First-principles data

We ran GGA-PBE on a 2D slab of α-germanium(II) selenide (Pnma) (1L) and found that its E_vac − E_CBM is 3.35 eV. Experimentally, GeSe (Pnma) has an electron affinity of 4.27 eV (ionisation energy less the band gap).

When a 2D slab of WMoSeTe3 (P2_1/m) (1L) is calculated with r2SCAN+rVV10 (remark: doubtful), the E_vac − E_CBM is 3.63 eV.

We ran GGA-PBEsol on PbSiGe2 (P3m1) (remark: doubtful) and found that its mean density of states in a window of roughly ±0.4 eV centred on E_F is 0.133 states/eV per atom.

We ran r²SCAN on Li2Mg(100) (Cmcm) (12.2 Å slab) and found that its surface energy per unit area is 0.63 J/m2.

We ran revPBE on Ti on the Cr site in LiCrS2 (C2/m) (substitution level 1/8) (remark: doubtful: the moment doesn't fit the electron count, so bands are partly filled on this k-mesh) and found that its net spin magnetic moment per cell is 2.667 μ_B and its maximum site-projected spin moment is 2.830 μ_B.

When Sr2HfRuO6 (I4/m) is calculated with GGA-PBEsol, the length of lattice vector a is 5.614 angstrom, the c-axis length is 8.052 angstrom, the calculated density is 7.208 g/cm³, the average nearest-neighbor distance is 2.108 angstrom and the minimum interatomic distance is 1.972 angstrom.

When a neutral Sc vacancy defect (site 2 of 2) in Sc4AlN5 (R-3m) (simulation box of 40 atoms) is calculated with GGA-PBE, the maximum site-projected spin moment is 0.113 μ_B.

We ran rSCAN on Ga4PAsSb2(010) (Cm) (6.2 Å slab) (remark: doubtful: it includes the strain energy of another functional's geometry) and found that its surface energy per unit area is 0.64 J/m2.

We ran PET-MAD-S 1.6 (machine-learned potential) on Ta6CN2 (P312) and found that its compression modulus is 244 GPa.

When 3C-gallium monophosphide(110) (5.8 Å slab) is calculated with r²SCAN, the E_vac − E_CBM is 4.93 eV. Experimentally, the (110) surface of GaP (F-43m) has an electron affinity of 3.45 eV (single crystal, (110) face, cleaved surface, approximate preliminary value, photoemission).

We ran GGA-PBE on a neutral P vacancy defect in KSbP2S7 (C2) (simulation box of 33 atoms) and found that its net spin magnetic moment per cell is 1 μ_B and its maximum site-projected spin moment is 0.192 μ_B.

When the (110) surface of LiNiCdIn (F-43m) (4.5 Å film) is calculated with GGA-PBE, the average nearest-neighbor distance is 2.651 angstrom, the slab thickness d between the centres of the outermost atoms is 2.752 angstrom and the minimum interatomic distance is 2.579 angstrom.